Simulation summary

When HfTe6Cl6 (Pbcm) is measured, the volume is 30.30 Å³/atom (diffraction). With r²SCAN+rVV10, we obtain for HfTe$_{6}$Cl$_{6}$ (#57) a V/N of 30 Å³ per atom.
With r²SCAN+rVV10, we obtain for VOBr (#59) a computed energy band gap of 0.8 eV.
Experiment gives NaBO2 (R-3c) a volume of 11.08 Å³/atom (diffraction). Calculations on NaBO$_{2}$ (#14) with DFT-r2SCAN yield a V/N of 13 Å³ per atom.
With DFT-r2SCAN, we obtain for MoMnRh$_{2}$ (#139) an enthalpy of formation of -0.2 eV/atom.
Calculations on NaNbN2 (P2/c) with DFT-r2SCAN yield a density ρ of 4.92 g/cm³ and a cohesive energy (E$_{coh}$) of 5.27 eV/atom.
Calculations on RaGe$_{2}$Br$_{6}$ (#123) with PBE0 yield a bandgap calculated with the PBE0 hybrid functional of 1.72 eV.
As measured, ZrSi (B27, Pnma) has a band gap of 0 eV (metallic, no gap). Calculations on β-ZrSi with BEEF-vdW yield a computed energy band gap of 0.0 eV.
With the Wannier-Mott model (on r²SCAN's masses and permittivity), we obtain for BaCu$_{2}$SnTe$_{4}$ (#40) an effective Bohr radius of the Mott-Wannier exciton of 22.3 angstrom and an exciton binding energy in the hydrogenic Wannier model of 0.029 eV.
With r²SCAN+rVV10 with independent particles and r²SCAN+rVV10's gap, we obtain for Ag3SCl (R3) an ε$_{∞}$ (IPA) of 6.67 and a polarization anisotropy of the absorption onset of 0.62 eV.
Calculations on InGaSbSe$_{2}$ (#166) with r²SCAN+rVV10 yield an enthalpy of formation of -0.5 eV/atom.
Experimentally, CsNbB2O6 (Pmn21) has a volume of 14.58 Å³/atom (diffraction). Calculations on CsNbB$_{2}$O$_{6}$ (#31) with r²SCAN+rVV10 yield a V/N of 14 Å³ per atom.
With r²SCAN+rVV10, we obtain for Cu2TeS3 (Cc) (remark: without LO-TO splitting) a highest optical phonon frequency at Γ of 344 cm-1.
Calculations on CuHgSi$_{3}$As$_{5}$ (#1) with DFT-r2SCAN yield an enthalpy of formation of -0.1 eV/atom.
With DFT-r2SCAN, we obtain for AgAuGa$_{2}$Te$_{4}$ (#82) a density ρ of 6.53 g/cm³, a decomposition energy (negative if stable) of 18 meV/atom and a cohesive energy (E$_{coh}$) of 2.93 eV/atom.
With derived from G₀W₀@r²SCAN (with r²SCAN's spin-orbit coupling added), we obtain for BiSI (P3m1) a computed G0W0+SOC band-gap mismatch relative to a target of 1.7 eV of 0.26 eV.
Calculations on K2PtBr4 (P4/mmm) with r²SCAN+rVV10 yield a computed energy band gap of 1.6 eV.
Calculations on BaCoRuP$_{2}$ (#119) with r²SCAN+rVV10, for the best-conducting or the mean polarisation yield an energy of the lowest-lying plasmon mode for the most conducting or the mean polarization of 13.30 eV.
With a learned potential, which relaxed it where DFT didn't, we obtain for Lu$_{2}$NiPb$_{6}$ (#225) a volume from machine-learning force field relaxation without DFT refinement of 26.33 Å³ per atom, a ΔE$_{f}$ (MLIP-only relaxation) of -0.044 eV/atom and an energy relative to competing phases after MLIP-only relaxation of 245 meV/atom.
Calculations on Ac2Ir2I (P63/mmc) with r²SCAN+rVV10 yield a net magnetization of 0.0 Bohr magnetons per atom.
Calculations on Ba$_{4}$Nb$_{10}$O$_{25}$ (#82) with DFT-r2SCAN yield an enthalpy of formation of -3.0 eV/atom.
With r²SCAN+rVV10, we obtain for Cs$_{3}$Sn$_{2}$Br$_{9}$ (#62) a net magnetization of 0.0 Bohr magnetons per atom.
Calculations on KPtB (#64) with DFT-r2SCAN yield a solar absorptance of a flat surface of 54 %, a plasmonic figure of merit −ε′/ε″ at 633 nm of 0.66, a power reflection coefficient at 633 nm of 50 %, a light transmittance τ$_{v}$ of a layer of thickness 10 nm under daylight illumination of 57 %, an absolute reflectance anisotropy between polarizations at 633 nm of 56 points and a second-largest principal plasma energy ħω_p as a fraction of the largest of 0.99.
With r²SCAN with independent particles and HSE06's gap, where absorption reaches 1 per μm, we obtain for NbSbO4 (Pnna) (remark: by direct transitions alone, 0.25 eV above the indirect gap) an E(α = 1 μm⁻¹) of 3.81 eV.
With r²SCAN+rVV10, we obtain for BiTeI (#62) a net magnetization of 0.0 Bohr magnetons per atom.